Computed values

r²SCAN predicts that NbCaF<sub>6</sub> in R-3m, #166 (remark: the magnetic order is undecided) has a largest local moment of 0.49 Bohr magnetons, a J<sub>s</sub> of 0.08 T and a magnetic energy difference ΔE = E<sub>other</sub> − E<sub>FM</sub> (lowest-energy other order) of 0.0 meV per magnetic atom.

r²SCAN gives Co<sub>2</sub>ZrGe<sub>2</sub> in I4/mmm, #139 a largest local moment of 0.61 Bohr magnetons, a J<sub>s</sub> of 0.00 T, an abs((N_↑ − N_↓)/(N_↑ + N_↓)) at E<sub>F</sub> of 0.00 % and a magnetic energy difference ΔE = E<sub>other</sub> − E<sub>FM</sub> (lowest-energy other order) of -6 meV per magnetic atom.

r²SCAN predicts that MgTiS2 in P63/mmc has a largest local moment of 0.48 Bohr magnetons, a J<sub>s</sub> of 0.00 T and a magnetic energy difference ΔE = E<sub>other</sub> − E<sub>FM</sub> (lowest-energy other order) of -3 meV per magnetic atom.

r²SCAN predicts that VTa<sub>2</sub>Ba<sub>2</sub>KO<sub>9</sub> in P-3m1, #164 (remark: the magnetic order is undecided) has a largest local moment of 1.46 Bohr magnetons and a J<sub>s</sub> of 0.00 T.

LDA predicts that Pt<sub>5</sub>Co<sub>2</sub>B<sub>2</sub> in P-3m1, #164 (remark: the magnetic order is undecided) has a largest local moment of 1.80 Bohr magnetons, a J<sub>s</sub> of 0.00 T, an abs((N_↑ − N_↓)/(N_↑ + N_↓)) at E<sub>F</sub> of 0.00 % and a magnetic energy difference ΔE = E<sub>other</sub> − E<sub>FM</sub> (lowest-energy other order) of -2 meV per magnetic atom.

r2SCAN+U predicts that V<sub>8</sub>Ni<sub>11</sub>O<sub>32</sub> in P-1, #2 (remark: the magnetic order is undecided) has a largest local moment of 1.68 Bohr magnetons, a J<sub>s</sub> of 0.42 T and a magnetic energy difference ΔE = E<sub>other</sub> − E<sub>FM</sub> (lowest-energy other order) of 0.0 meV per magnetic atom.

r²SCAN gives CrGaMgO<sub>4</sub> in Imma, #74 a largest local moment of 2.43 Bohr magnetons, a J<sub>s</sub> of 0.00 T and a magnetic energy difference ΔE = E<sub>other</sub> − E<sub>FM</sub> (lowest-energy other order) of -16 meV per magnetic atom.

r2SCAN+rVV10 predicts that IrBa<sub>2</sub>KO<sub>6</sub> in P2<sub>1</sub>/c, #14 has a largest local moment of 0.74 Bohr magnetons, a J<sub>s</sub> of 0.00 T and a magnetic energy difference ΔE = E<sub>other</sub> − E<sub>FM</sub> (lowest-energy other order) of -9 meV per magnetic atom.

r²SCAN predicts that Sn<sub>2</sub>CoLi<sub>3</sub>O<sub>8</sub> in P-1, #2 has a largest local moment of 1.31 Bohr magnetons, a J<sub>s</sub> of 0.00 T and a magnetic energy difference ΔE = E<sub>other</sub> − E<sub>FM</sub> (lowest-energy other order) of -4 meV per magnetic atom.

HSE06 gives Cu2In2O5 in Pna21 (remark: the magnetic order is undecided) a largest local moment of 0.72 Bohr magnetons, a J<sub>s</sub> of 0.00 T and a magnetic energy difference ΔE = E<sub>other</sub> − E<sub>FM</sub> (lowest-energy other order) of -1 meV per magnetic atom.

r²SCAN predicts that VNb<sub>10</sub>TiB<sub>24</sub> in P-6m2, #187 has a largest local moment of 0.83 Bohr magnetons, a J<sub>s</sub> of 0.00 T, an abs((N_↑ − N_↓)/(N_↑ + N_↓)) at E<sub>F</sub> of 0.00 % and a magnetic energy difference ΔE = E<sub>other</sub> − E<sub>FM</sub> (lowest-energy other order) of -12 meV per magnetic atom.

r2SCANh predicts that Sr7CuSn8O24 in P4mm (remark: the magnetic order is undecided) has a largest local moment of 0.68 Bohr magnetons, a J<sub>s</sub> of 0.02 T and a magnetic energy difference ΔE = E<sub>other</sub> − E<sub>FM</sub> (lowest-energy other order) of 0.0 meV per magnetic atom.

r2SCAN+U predicts that MnRb<sub>2</sub>TeO<sub>6</sub> in P-3m1, #164 has a largest local moment of 2.72 Bohr magnetons, a J<sub>s</sub> of 0.00 T and a magnetic energy difference ΔE = E<sub>other</sub> − E<sub>FM</sub> (lowest-energy other order) of -7 meV per magnetic atom.

r2SCAN+U gives CrMoO4 in C2/m a largest local moment of 2.36 Bohr magnetons, a J<sub>s</sub> of 0.00 T and a magnetic energy difference ΔE = E<sub>other</sub> − E<sub>FM</sub> (lowest-energy other order) of -26 meV per magnetic atom.

r2SCAN+rVV10 gives MnTb<sub>7</sub>Br<sub>12</sub> in R-3, #148 (remark: 4f moments left out) a largest local moment of 2.85 Bohr magnetons, a J<sub>s</sub> of 0.00 T and a magnetic energy difference ΔE = E<sub>other</sub> − E<sub>FM</sub> (lowest-energy other order) of -7 meV per magnetic atom.

r2SCAN+rVV10 gives Ta<sub>5</sub>CsTe<sub>10</sub> in Amm2, #38 (remark: the magnetic order is undecided) a largest local moment of 0.48 Bohr magnetons, a J<sub>s</sub> of 0.00 T, an abs((N_↑ − N_↓)/(N_↑ + N_↓)) at E<sub>F</sub> of 0.00 % and a magnetic energy difference ΔE = E<sub>other</sub> − E<sub>FM</sub> (lowest-energy other order) of -3 meV per magnetic atom.

r²SCAN gives Ta<sub>4</sub>Ru<sub>4</sub>La<sub>3</sub>Sr<sub>5</sub>O<sub>24</sub> in P1, #1 (remark: the magnetic order is undecided) a largest local moment of 0.18 Bohr magnetons, a J<sub>s</sub> of 0.02 T, an abs((N_↑ − N_↓)/(N_↑ + N_↓)) at E<sub>F</sub> of 97 % and a magnetic energy difference ΔE = E<sub>other</sub> − E<sub>FM</sub> (lowest-energy other order) of 0.0 meV per magnetic atom.

r2SCAN+rVV10 gives SnCs<sub>6</sub>O in R3m, #160 (remark: the magnetic order is undecided) a largest local moment of 0.74 Bohr magnetons, a J<sub>s</sub> of 0.05 T, an abs((N_↑ − N_↓)/(N_↑ + N_↓)) at E<sub>F</sub> of 72 % and a magnetic energy difference ΔE = E<sub>other</sub> − E<sub>FM</sub> (lowest-energy other order) of 3 meV per magnetic atom.

r2SCAN+U gives IrNiBa<sub>2</sub>O<sub>6</sub> in P-6m2, #187 a largest local moment of 1.55 Bohr magnetons and a J<sub>s</sub> of 0.00 T.

r2SCANh predicts that Fe2Mo3O12 in Pbcn has a largest local moment of 4.01 Bohr magnetons and a J<sub>s</sub> of 0.00 T. As measured, Fe2Mo3O12 (monoclinic, P21/c) has an ordered moment of 4.34 μB (for Fe, 2 K, average over the Fe sites, powder neutron diffraction).

r²SCAN predicts that NdCo2Al in C2/m (remark: 4f moments left out) has a largest local moment of 1.78 Bohr magnetons, a J<sub>s</sub> of 0.00 T, an abs((N_↑ − N_↓)/(N_↑ + N_↓)) at E<sub>F</sub> of 0.00 % and a magnetic energy difference ΔE = E<sub>other</sub> − E<sub>FM</sub> (lowest-energy other order) of -17 meV per magnetic atom.

r²SCAN gives MnFeOsIr in P21/m a largest local moment of 3.35 Bohr magnetons, a J<sub>s</sub> of 0.01 T and an abs((N_↑ − N_↓)/(N_↑ + N_↓)) at E<sub>F</sub> of 5 %.

r2SCAN+rVV10 gives TiVO4 in Pmma (remark: the magnetic order is undecided) a largest local moment of 0.84 Bohr magnetons, a J<sub>s</sub> of 0.18 T and a magnetic energy difference ΔE = E<sub>other</sub> − E<sub>FM</sub> (lowest-energy other order) of 0.0 meV per magnetic atom.

r2SCAN+U predicts that O3-CrLiO<sub>2</sub> has a largest local moment of 2.41 Bohr magnetons, a J<sub>s</sub> of 0.00 T and a magnetic energy difference ΔE = E<sub>other</sub> − E<sub>FM</sub> (lowest-energy other order) of -45 meV per magnetic atom. In the lab, it shows an ordered moment of 2.68 μB (for Cr, give or take 0.13).

r2SCAN+rVV10 predicts that Ni<sub>2</sub>Se<sub>3</sub> in Pbcn, #60 (remark: the magnetic order is undecided) has a largest local moment of 0.38 Bohr magnetons, a J<sub>s</sub> of 0.00 T, an abs((N_↑ − N_↓)/(N_↑ + N_↓)) at E<sub>F</sub> of 0.00 % and a magnetic energy difference ΔE = E<sub>other</sub> − E<sub>FM</sub> (lowest-energy other order) of -3 meV per magnetic atom.

r²SCAN predicts that GdLi<sub>31</sub>PO<sub>8</sub>Cl<sub>15</sub> in P4mm, #99 (remark: the magnetic order is undecided) has a largest local moment of 6.84 Bohr magnetons, a J<sub>s</sub> of 0.11 T and a magnetic energy difference ΔE = E<sub>other</sub> − E<sub>FM</sub> (lowest-energy other order) of 0.0 meV per magnetic atom.

r2SCAN+U gives CoBiBa<sub>2</sub>O<sub>6</sub> in I4/mmm, #139 a largest local moment of 2.86 Bohr magnetons, a J<sub>s</sub> of 0.00 T and a magnetic energy difference ΔE = E<sub>other</sub> − E<sub>FM</sub> (lowest-energy other order) of -120 meV per magnetic atom.

r²SCAN predicts that Sc3Co7Ni5 in Fm-3m has a largest local moment of 1.78 Bohr magnetons, a J<sub>s</sub> of 0.72 T, an abs((N_↑ − N_↓)/(N_↑ + N_↓)) at E<sub>F</sub> of 58 % and a magnetic energy difference ΔE = E<sub>other</sub> − E<sub>FM</sub> (lowest-energy other order) of 76 meV per magnetic atom.

r2SCAN+D4 predicts that YbSbSe<sub>3</sub> in P2<sub>1</sub>/c, #14 (remark: the magnetic order is undecided) has a largest local moment of 0.31 Bohr magnetons, a J<sub>s</sub> of 0.00 T, an abs((N_↑ − N_↓)/(N_↑ + N_↓)) at E<sub>F</sub> of 0.00 % and a magnetic energy difference ΔE = E<sub>other</sub> − E<sub>FM</sub> (lowest-energy other order) of -0.5 meV per magnetic atom.

r2SCAN+U predicts that kusachiite (CuBi<sub>2</sub>O<sub>4</sub>) has a largest local moment of 0.65 Bohr magnetons, a J<sub>s</sub> of 0.00 T and a magnetic energy difference ΔE = E<sub>other</sub> − E<sub>FM</sub> (lowest-energy other order) of -7 meV per magnetic atom. Measurements on CuBi2O4 (P4/ncc) find an ordered moment of 0.93 μB (for Cu, 1.5 K, neutron powder diffraction).

r2SCAN+U gives V<sub>2</sub>Ni<sub>2</sub>O<sub>7</sub> in P2<sub>1</sub>/c, #14 (remark: the magnetic order is undecided) a largest local moment of 1.69 Bohr magnetons, a J<sub>s</sub> of 0.00 T and a magnetic energy difference ΔE = E<sub>other</sub> − E<sub>FM</sub> (lowest-energy other order) of -3 meV per magnetic atom.

r²SCAN gives Zn<sub>4</sub>Pd<sub>11</sub>Ni in P-42m, #111 a largest local moment of 0.89 Bohr magnetons, a J<sub>s</sub> of 0.00 T, an abs((N_↑ − N_↓)/(N_↑ + N_↓)) at E<sub>F</sub> of 0.00 % and a magnetic energy difference ΔE = E<sub>other</sub> − E<sub>FM</sub> (lowest-energy other order) of -8 meV per magnetic atom.